defect chalcopyrite CdGa2S4 (I-4) / hybrid DFT (HSE06) / theoretical Eg^dir: 3.30 eV; vs observed: smallest direct gap = 3.44 eV (direct, optical absorption)
TlLu2SCl5 (P-1, #2) / DFT-PBE / theoretical Eg^dir: 3.96 eV
RbLi4Ca2Sb3 (R-3m, #166) / DFT (r2SCAN) / theoretical Eg^dir: 1.91 eV
Cs2NiO2(O2) (C2/c, #15) / r2SCAN+U / theoretical Eg^dir: 0.64 eV
La2Mg3N4 (P-3m1, #164) / hybrid DFT (HSE06) / theoretical Eg^dir: 2.10 eV
Rb2CuInCl6 (R3, #146) / hybrid DFT (HSE06) / theoretical Eg^dir: 2.41 eV
LiY2PO6 (P2_1/c, #14) / hybrid DFT (HSE06) / theoretical Eg^dir: 7.21 eV
beta-CuGaO2 / hybrid DFT (HSE06) / theoretical Eg^dir: 1.75 eV; vs observed: optical gap = 1.47 eV (at an unstated temperature, by diffuse reflectance, on a powder)
Rb2AuBr4 (P2/m, #10) / hybrid DFT (HSE06) / theoretical Eg^dir: 0.79 eV
N2S5O7 (P1, #1) / hybrid DFT (HSE06) / theoretical Eg^dir: 3.29 eV
FeThI5Br (P1, #1) / r2SCAN+U / theoretical Eg^dir: 2.27 eV
CsBaNpZrO6 (P4/nmm, #129) / hybrid DFT (HSE06) / theoretical Eg^dir: 3.02 eV
SeBr (R-3, #148) / hybrid DFT (HSE06) / theoretical Eg^dir: 2.19 eV
RbK3Pt2Te4 (Cm, #8) / hybrid DFT (HSE06) / theoretical Eg^dir: 2.27 eV
KLaPdO3 (C2/m, #12) / hybrid DFT (HSE06) / theoretical Eg^dir: 2.57 eV
CsBiF4 (P63/mmc) / hybrid DFT (HSE06) / theoretical Eg^dir: 6.19 eV / ρ_calc: 5.75 g/cm^3
Cs2KAgO2 (Pnnm) / hybrid DFT (HSE06) / theoretical Eg^dir: 3.34 eV
Cs4TlSbCl12 (P4/mmm, #123) / hybrid DFT (HSE06) / theoretical Eg^dir: 1.83 eV
Na2MgSn (P6_3/mmc, #194) / hybrid DFT (HSE06) / theoretical Eg^dir: 0.54 eV
Mg5Po3Te2 (Cmc21) / hybrid DFT (HSE06) / theoretical Eg^dir: 2.44 eV
SiAsH (P2_13, #198) / hybrid DFT (HSE06) / theoretical Eg^dir: 2.93 eV
Ac2Ni2O5 (P4/mmm, #123) / r2SCAN+U / theoretical Eg^dir: 1.75 eV
Sr2CaGeH2 (Cmcm, #63) / r2SCANh / theoretical Eg^dir: 1.10 eV / ρ_calc: 3.37 g/cm^3
RbKCrO4 (P3m1, #156) / hybrid DFT (HSE06) / theoretical Eg^dir: 4.61 eV
cubic perovskite CsHgF3 / hybrid DFT (HSE06) / theoretical Eg^dir: 4.96 eV
Ba2SnWO6 (Fm-3m, #225) / hybrid DFT (HSE06) / theoretical Eg^dir: 1.65 eV
KMnO2 (Cm, #8) / r2SCAN+U+rVV10 / theoretical Eg^dir: 2.44 eV
Rb2NaZrF6 (I4/mmm) / DFT (r2SCAN) / theoretical Eg^dir: 0.74 eV
AsP3 (R3m, #160) / HSEsol / theoretical Eg^dir: 3.27 eV / ρ_calc: 2.59 g/cm^3 / E_compound − E_competing phases: 229 meV/atom
Ca2CuZn2P3 (P3m1, #156) / hybrid DFT (HSE06) / theoretical Eg^dir: 1.32 eV
Li2Hg3S4 (C2/m, #12) / hybrid DFT (HSE06) / theoretical Eg^dir: 1.59 eV
NaMgBe3F9 (R3, #146) / hybrid DFT (HSE06) / theoretical Eg^dir: 9.60 eV